{"formula": "Al1 P1 S4", "sg": "#82", "xc": "MACE-MPA-0 (machine-learned potential)", "atomic volume [A^3/atom]": 23.4, "experimental value": "Al1 P1 S4 (P222): volume = 23.99 Å³/atom (diffraction)"}
{"formula": "NaBH8O7", "sg": "P-1", "case": "neutral H vacancy (site 2 of 8), 34-atom cell, from the pure elements", "xc": "PBE+D3(BJ)", "energy of formation [eV]": 2.98}
{"formula": "Br3 Cs2 I3 S1", "sg": "#160", "xc": "PBE0@PBE", "theoretical band gap [eV]": 2.39}
{"formula": "Co1 Si1 W1", "sg": "#62", "case": "(100) surface plane, 9.0 Å slab", "xc": "PBEsol", "average DOS within approximately ±0.2 eV of the Fermi level [states/eV per atom]": 0.934}
{"formula": "wurtzite GaAs", "sg": "#186", "case": "(10-10) surface plane, 7.0 Å slab", "xc": "LDA", "electron affinity χ [eV]": 4.03, "experimental value": "GaAs (F-43m): electron affinity = 4.06 eV (single crystal, n-type, net donors 1e16 cm-3)"}
{"formula": "Hf1 N1", "sg": "#194", "case": "(10-10) surface plane, 10.8 Å slab", "xc": "SevenNet-0 (machine-learned potential)", "specific surface energy [J m⁻²]": 1.94}
{"formula": "Cl2 Co1", "case": "Li(Co) center in a sheet, 8.33% Li substitution", "xc": "PBEsol", "theoretical electronic gap between occupied and empty levels [eV]": 0.000}
{"formula": "HfPt2S6", "sg": "P-31m", "case": "sheet, 1 layer", "xc": "r²SCAN+D3(BJ)", "average distance from each atom to its closest neighbor [Å]": 2.416, "vertical height h between the lowest and highest atoms [Å]": 2.779, "lattice parameter along the a axis [Å]": 6.038}
{"formula": "tetragonal Sr2NiWO6", "case": "N(O) center (6-fold site), 8.33% N substitution", "xc": "PBEsol", "theoretical electronic gap between occupied and empty levels [eV]": 0.000}
{"formula": "Lu2Pd2In", "sg": "P4/mbm", "case": "(100) surface, 11.4 Å film", "xc": "PBEsol", "average DOS within approximately ±0.2 eV of the Fermi level [states/eV per atom]": 0.553}
{"formula": "Ge2 Pt1 Zr1", "sg": "#31", "xc": "MS2", "theoretical band gap [eV]": 0.00}
{"formula": "O6 Pb2 Ti1 Zr1", "sg": "#38", "case": "(010) surface plane, 12.0 Å slab", "xc": "PBEsol", "theoretical minimum direct band gap [eV]": 2.384}
{"formula": "Ni1 Sn1", "sg": "#62", "case": "(110) surface plane, 9.6 Å slab", "xc": "PBEsol", "average distance from each atom to its closest neighbor [Å]": 2.506, "film thickness measured between the outermost atomic centers [Å]": 9.003, "shortest interatomic distance d_min [Å]": 2.439}
{"formula": "K1 O3 Rb1 Sn2", "sg": "#166", "xc": "SevenNet-0+D3(BJ) (machine-learned potential)", "atomic volume [A^3/atom]": 22.3}
{"formula": "Ga2 P1 Sb1", "sg": "#115", "case": "Sn(Sb) center, 12.5% Sn substitution", "xc": "LDA", "theoretical electronic gap between occupied and empty levels [eV]": 0.000}
{"formula": "C1 O2 Si2", "case": "Ga(Si) center in a sheet, 1 in every 8 substituted", "xc": "PBE", "remark": "doubtful: it includes the strain energy of another functional's geometry", "energy of substitution [eV]": 3.15}
{"formula": "O3 Sn1 Zn1", "sg": "#13", "xc": "PBE", "lattice parameter along the a axis [Å]": 7.973, "b [Å]": 5.298, "unit cell dimension c [Å]": 5.537, "conventional unit-cell parameter β [deg]": 91.02}
{"formula": "TaWMoN3", "sg": "P3m1", "xc": "r²SCAN+rVV10", "average DOS within approximately ±0.4 eV of the Fermi level [states/eV per atom]": 0.457}
{"formula": "NbWTe4", "sg": "Pmn21", "case": "sheet, 1 layer", "xc": "PBE+D3(BJ)", "work function φ [eV]": 4.69}
{"formula": "Hf1 S1 Se1", "sg": "#11", "case": "two-dimensional structure, 2-layer", "xc": "r²SCAN+rVV10", "electron affinity χ [eV]": 5.11}
{"formula": "wurtzite AlN", "sg": "P63mc", "case": "neutral Li interstitial, 48-atom cell, from the pure elements", "xc": "SevenNet-l3i5+D3(BJ) (machine-learned potential)", "energy of formation [eV]": 1.35}
{"formula": "C2 Na2 Pd1", "sg": "#164", "case": "(11-20) surface plane, 8.9 Å slab", "xc": "r2SCAN", "specific surface energy [J m⁻²]": 0.49}
{"formula": "Cd1 O6 V2", "sg": "#12", "case": "(010) surface plane, 5.4 Å slab", "xc": "SCAN", "ionization potential (IP) [eV]": 7.90}
{"formula": "C1 Ge4 Si3", "sg": "#156", "case": "(11-20) surface plane, 5.6 Å slab", "xc": "r2SCAN", "average DOS within approximately ±0.2 eV of the Fermi level [states/eV per atom]": 0.225}